DFT results

CaAuSb in No. 186 / EV93 / N(E) within ~0.2 eV of E<sub>F</sub> 0.040 states/eV per atom
MgP<sub>2</sub> in No. 33 / HLE17 / hole effective mass (harmonic mean over directions) 1.066 m0
In4NSb3 in Pmm2 / GAM / computed energy band gap 0.00 eV
wurtzite ZnSe in P63mc, -3% biaxial strain in the (10-10) plane / r²SCAN / lowest optical phonon frequency at Γ (imaginary shown as negative) 48.99 1/cm / average high-frequency dielectric constant 6.297 / static refractive index n(0) averaged over directions 2.509 [observed: unstrained ZnSe (F-43m): refractive index = 2.41 (at 10600 nm); unstrained ZnSe (phase not stated): electronic permittivity = 5.9 (optical dielectric constant)]
MoAl in Cmcm / GGA-PBEsol / lowest optical phonon frequency at Γ (imaginary shown as negative) 46.07 1/cm
Ga2AlP2As in I-4m2, at 4 GPa / r²SCAN / lowest optical phonon frequency at Γ (imaginary shown as negative) 86.38 1/cm / lattice thermal conductivity (κ<sub>xx</sub> + κ<sub>yy</sub> + κ<sub>zz</sub>)/3 at room temperature 36.69 W/(m·K) / phonon thermal conductivity κ<sub>ph</sub> in the plane normal to c at room temperature 40.13 W/(m·K) / isotopically pure lattice thermal conductivity κ<sub>pure</sub> at room temperature, averaged over x, y and z 37.37 W/(m·K)
V<sub>3</sub>PdN in No. 221 / HSE (remark: without LO-TO splitting) / ω<sub>max</sub>(Γ) 745 1/cm
Ag1 Ca1 In1 Si2 in #119 / HSE / computed energy band gap 0.00 eV
BeZn<sub>3</sub>SeTe<sub>3</sub> in No. 25 / r²SCAN / lattice constant a 4.153 angstrom / unit-cell parameter b 8.373 angstrom / cell parameter along the c axis 5.861 angstrom / D<sub>calc</sub> 5.433 g/cm^3 / average nearest-neighbor distance 2.479 angstrom / average nearest-neighbor distance around Te (CN = 4) 2.596 angstrom
Mn6InGaC2 in Fm-3m, +2% uniaxial strain along [001], other dimensions held / PET-OMat-S (machine-learned potential) (remark: without LO-TO splitting) / ω<sub>max</sub>(Γ) 649 1/cm
Ba<sub>2</sub>SnPbO<sub>6</sub> in No. 225 / sX-LDA / CBM effective mass 0.16 m0
Ti2Pt3 in I4/mmm / PET-OMat-S (machine-learned potential) (remark: without LO-TO splitting) / ω<sub>max</sub>(Γ) 260 1/cm
K2PdBr4 in I4/mmm / r²SCAN / static dielectric constant ε<sub>0</sub> 5.1
ordered Mg<sub>0.25</sub>Hg<sub>0.75</sub>Te in No. 38, in the CdHg<sub>3</sub>Te<sub>4</sub> lattice / revPBE0 / computed direct gap E<sub>g</sub>,dir 1.103 eV
Ti<sub>3</sub>VC<sub>2</sub>Ga<sub>2</sub> in No. 156 / MS1 / formation energy from the elements -0.73 eV atom⁻¹
chalcopyrite-type CuPN<sub>2</sub>, uniaxially strained by +2.4% along [001] / TM / V/N 9.6 Å3/atom
ZrNbSe<sub>4</sub> in No. 119, uniaxially strained by -0.5% along [001] / GGA-PBEsol / ρ(300 K) 148.5 micro-ohm cm
2H-MoTe<sub>2</sub> in No. 194, uniaxially strained by +2.25% along [1-100] / HSE / computed energy band gap 1.06 eV [observed: unstrained MoTe2 (2H, P63/mmc): band gap = 0.86 eV (300 K, near-infrared transmission in diamond anvil cell)]
Sn<sub>8</sub>PbSi in No. 82 / LDA / formation energy from the elements 0.06 eV atom⁻¹
ZnS in P3m1 / GGA-PBEsol / lowest optical phonon frequency at Γ (imaginary shown as negative) 33.10 1/cm / lattice thermal conductivity (κ<sub>xx</sub> + κ<sub>yy</sub> + κ<sub>zz</sub>)/3 at room temperature 30.52 W/(m·K) / phonon thermal conductivity κ<sub>ph</sub> in the plane normal to c at room temperature 31.78 W/(m·K) / κ<sub>ph</sub> ∥ c at room temperature 27.99 W/(m·K) / isotopically pure lattice thermal conductivity κ<sub>pure</sub> at room temperature, averaged over x, y and z 33.86 W/(m·K) [observed: ZnS (F-43m): thermal conductivity = 27 W/(m K) (300 K); ZnS (phase not stated): thermal conductivity = 0.27 W/(cm K) (300 K, pulse method); ZnS (wurtzite, P63mc): thermal conductivity = 27 W/(m K) (in the basal plane)]
Ag2CdI4 in I-42m, +2.4% biaxial strain in the (100) plane / vdW-DF-cx / strain energy 1.782 meV/atom / average in-plane stress (tensile positive) 0.320 GPa
Al4P2AsSb in Amm2, +1.5% biaxial strain in the (001) plane / GGA-PBEsol / strain energy 3.366 meV/atom / average in-plane stress (tensile positive) 1.547 GPa
Y<sub>2</sub>ZrAl<sub>6</sub> in No. 191, in the Sc<sub>2</sub>ZrAl<sub>6</sub> lattice / GGA-PBEsol / ρ(300 K) 13.7 micro-ohm cm
V<sub>5</sub>Mo<sub>3</sub> in No. 25 / r2SCAN+SOC / computed energy band gap 0.00 eV